Q: What does SevenNet-0 (machine-learned potential) give for CuInAl in F-43m, cubic?
A: The bulk modulus is 73 GPa.

Experiment gives NiBr2 (R-3m) a bulk modulus of 26.8 GPa.
Q: What does rev-vdW-DF2 give for NiBr2 in R-3m, rhombohedral?
A: The bulk modulus is 27 GPa.

Q: What does MEAM (force field) give for CoCu3 in Pmmm, orthorhombic?
A: The bulk modulus is 158 GPa.

Q: What does DFT (LDA) give for Ga2PAs in P3m1, trigonal?
A: The bulk modulus is 82 GPa.

Q: What does DFT (PBE) give for HgCdSeTe in R3m?
A: The bulk modulus is 38 GPa.

In experiments on Pt (Fm-3m), the bulk modulus is 277 GPa (298 K).
Q: What does DFT (PBE) give for Pt in Fm-3m, cubic?
A: The bulk modulus is 250 GPa.

Q: What does DFT (PBE) give for BaSrZn2Ge2 in P-6m2, hexagonal?
A: The bulk modulus is 40 GPa.

Experiment gives Hf (hcp (alpha), P63/mmc) a bulk modulus of 116.7 GPa (300 K, high-pressure XRD).
Q: What does DFT (PBEsol) give for Hf in P6/mmm, hexagonal?
A: The bulk modulus is 113 GPa.

Q: What does DFT (r2SCAN) give for InAlO3 in Pm-3m?
A: The bulk modulus is 209 GPa.

Task: estimate the SevenNet-l3i5 (machine-learned potential) result for RbKZn2F6 in P4/mmm, tetragonal.
Answer: bulk modulus 70 GPa

In the lab, ZrS2 (P-3m1) shows a bulk modulus of 32.7 GPa (powder, synchrotron XRD without pressure medium).
Q: What does DFT (LDA) give for ZrS2 in P-3m1, trigonal?
A: The bulk modulus is 47 GPa.

Q: What does PET-OMat-S (machine-learned potential) give for Mg5STe4 in R3m?
A: The bulk modulus is 36 GPa.

Task: estimate the PET-OMat-S (machine-learned potential) result for ThFe2 in Fd-3m, cubic.
Answer: bulk modulus 69 GPa

Experiment gives LiFeO2 (disordered rock salt, Fm-3m) a bulk modulus of 152.8 GPa (300 K, synchrotron powder XRD).
Q: What does SevenNet-0 (machine-learned potential) give for LiFeO2 in C2/m, monoclinic (remark: doubtful: it relaxed to a cell whose proportions differ from the given one's by over 8%)?
A: The bulk modulus is 96 GPa.

Q: What does PET-OMAD-S+D3(BJ) (machine-learned potential) give for NaAlSi2N4 in I-4, tetragonal?
A: The bulk modulus is 190 GPa.

Task: estimate the DFT (LDA) result for ScInAlN3 in P3m1, trigonal.
Answer: bulk modulus 227 GPa

Q: What does PET-OMat-S (machine-learned potential) give for HfZrCN in Pm, monoclinic?
A: The bulk modulus is 235 GPa.

Task: estimate the DFT (PBE) result for CsTlI2 in P4/mmm, tetragonal.
Answer: bulk modulus 13 GPa

Q: What does DFT (r2SCAN) give for Ge3Si2C in I-4m2?
A: The bulk modulus is 101 GPa.

Q: What does rVV10 give for TaMoS2Te2 in P3m1?
A: The bulk modulus is 48 GPa.

As measured, BiVO4 (C2/c) has a bulk modulus of 150 GPa.
Q: What does MACE-MPA-0 (machine-learned potential) give for BiVO4 in Cmmm, orthorhombic (remark: doubtful: it relaxed to a cell whose proportions differ from the given one's by over 8%)?
A: The bulk modulus is 164 GPa.

Task: estimate the PET-OMAD-S (machine-learned potential) result for Hg3STe2 in P3m1.
Answer: bulk modulus 44 GPa

Task: estimate the DFT (LDA) result for ZrSe2 in P2_1/c, monoclinic.
Answer: bulk modulus 54 GPa

Q: What does PET-OMat-S (machine-learned potential) give for Ta3NbAl8 in P3m1, trigonal?
A: The bulk modulus is 138 GPa.